W6Mo [Fmmm] | r²SCAN | average volume per atom: 15.7 Å3/atom
AuAlCl4 [R-3m] | LDA | average volume per atom: 19.7 Å3/atom
AlBBi₂ [R3m], at 3 GPa | PET-OMat-S (machine-learned potential) | average volume per atom: 25.9 Å3/atom
MgZnO₂ [P3m1], -1.5% uniaxial strain along [11-20] | PBEsol | average volume per atom: 11.8 Å3/atom
CdZnS₂ [Ima2] | r²SCAN | average volume per atom: 22.4 Å3/atom
Ga₂PAs [P-4m2], -0.5% biaxial strain in the (100) plane | GFN1-xTB (tight binding) | average volume per atom: 23.1 Å3/atom
zirconium germanate [I-4m2], at 6 GPa | SevenNet-0+D3(BJ) (machine-learned potential) | average volume per atom: 12.4 Å3/atom [measured: ZrGeO4 (I41/a) at ambient pressure: volume 10.41 Å³/atom (diffraction)]
NiAuIn₂ [P2/m], -0.75% biaxial strain in the (100) plane | PBEsol | average volume per atom: 19.2 Å3/atom
NaCuZnO₂ [I4mm], at 7.5 GPa | RPBE | average volume per atom: 12.3 Å3/atom
Al₅PAs₄ [Cm] | MACE-MPA-0 (machine-learned potential) | average volume per atom: 22.8 Å3/atom
AgAlSSe [R3m], -1.5% biaxial strain in the (0001) plane | PBE | average volume per atom: 23.7 Å3/atom
GeSiN2 [R3m], +1% biaxial strain in the (0001) plane | PBE+D3(BJ) | average volume per atom: 13.4 Å3/atom